* V$_2$MnFe (110) (P4/mmm, no. 123), slab thickness = 8.0 Å: PBEsol mean distance to the nearest neighbour 2.367 Å, distance between the film's outermost nuclei 6.090 Å, shortest distance between two atoms 2.276 Å
* GaAl$_3$O$_6$ (R3, no. 146), neutral $\mathrm{V_{Al}}$ defect (site 1 of 3), pure-element reservoirs, 40-atom supercell: PBE (remark: doubtful: it includes the strain energy of another functional's geometry) defect formation energy 11.69 eV
* titanium dioxide (TiO$_2$) (I4$_1$/amd, no. 141), $\mathrm{In_{Ti}}$ defect, +2.4% (001) epitaxial strain, dopant fraction 1/8: PBE net spin moment of the cell 0.999 μB, largest spin moment on one atom 0.047 μB
* nickel (Ni): rev-vdW-DF2 net moment 0.59 μB per atom [lab value: saturation moment per atom 0.6 μB (fcc)]
* NbWSe$_4$ (P$\bar{6}$m2, no. 187), neutral $\mathrm{Nb_{W}}$ defect, pure-element reservoirs, 24-atom supercell: LDA (remark: doubtful: it includes the strain energy of another functional's geometry) defect formation energy -0.93 eV
* InGaBAlP$_4$ (Pm, no. 6): PW91 (remark: doubtful: it includes the strain energy of another functional's geometry) energy of mixing from InGa2AlP4 and InB2AlP4 in the Amm2 structure 23.06 meV/atom
* Fe$_2$SSe (P4mm, no. 99), nanosheet, 2 monolayers: PBEsol (remark: doubtful) density of states within about 0.2 eV of the Fermi level 0.623 states/eV per atom
* Pb$_2$SSe (R$\bar{3}$m, no. 166): HSEsol theoretical widest gap near the Fermi level 0.861 eV, theoretical gap between filled and empty levels 0.861 eV [lab value: PbS0.5Se0.5 (alloy, Fm-3m): band gap 0.33 eV (300 K)]
* Pb$_3$S$_2$Se (I4/mmm, no. 139), neutral $\mathrm{V_{Se}}$ defect, 30 atoms/cell: PBE0@PBE theoretical gap between filled and empty levels 1.113 eV
* nickel diarsenide (NiAs$_2$), (001)-oriented slab, ~9 Å thick: rev-vdW-DF2 work function 5.03 eV
* AlP3O9 (Cc): MACE-MPA-0 (machine-learned potential) energy of formation -2.52 eV per atom
* CdHgMgZnSe$_4$ (Aem2, no. 39): r2SCAN mean electron mass 0.11 electron masses
* RuNbO$_4$ (100) (Cmmm, no. 65), slab thickness = 9.7 Å: PBE density of states within about 0.2 eV of the Fermi level 0.788 states/eV per atom
* Sc4InN5 (C2/m): PBE lattice constant a 10.65 Å, lattice constant b 3.225 Å, lattice constant c 7.871 Å
* TiSnS$_4$ (C2/m, no. 12), nanosheet, 2 monolayers: r²SCAN+rVV10 electron affinity 6.41 eV
* cubic dititanium carbide: r2SCAN density of states within about 0.4 eV of the Fermi level 0.503 states/eV per atom